Computed values

Crystal; Space group; Method; Remark; Result; measured
ZrMn4Ga4Al4(111) surface; I4/mmm, no. 139; r2SCAN meta-GGA; -; surface energy 1.52 J/m2; -
HoTiFe8Co3; Imm2, no. 44; r2SCAN meta-GGA; -; "shear modulus of elasticity 64 GPa; Young's modulus (Y) 168 GPa"; -
Sr5Mo2N7; P-1, no. 2; r2SCAN meta-GGA; -; static relative permittivity 14.4; -
pyrochlore Bi2Sn2O7; Fd-3m, no. 227; r2SCAN meta-GGA; without LO-TO splitting; highest optical phonon frequency at Γ 714 1/cm; -
PoO2; Fm-3m, no. 225; r2SCAN+rVV10; -; mean atomic volume 13.4 Å3/atom; volume = 15.33 Å³/atom (diffraction)
chalcopyrite LiInTe2; I-42d, no. 122; r2SCAN+rVV10; -; "lattice thermal conductivity along the a axis at room temperature from the Boltzmann transport equation with r2SCAN 3.93 W/(m K); lattice thermal cond. κ_latt ∥ b (T = 300 K, r2SCAN, Boltzmann eq.) 3.93 W/(m K); c-axis lattice thermal conductivity at room temperature from the Boltzmann transport equation with r2SCAN 5.24 W/(m K); phonon mean free path at 50% cumulative lattice thermal conductivity at room temperature (BTE, r2SCAN) 110.5 nm; isotopically pure average lattice thermal conductivity at room temperature (r2SCAN, BTE) 4.44 W/(m K); proportion of heat-carrying phonon scattering due to four-phonon interactions in an r2SCAN BTE calculation at room temperature 24.8 %"; -
Na3InO3; P-1; HSE06 hybrid DFT; -; calculated direct gap Eg^dir 3.05 eV; -
MgTe2O5; Pbcn, no. 60; r2SCAN meta-GGA; -; κL along the highest-κ direction at room temperature (r2SCAN, BTE) 2.96 W/(m K); -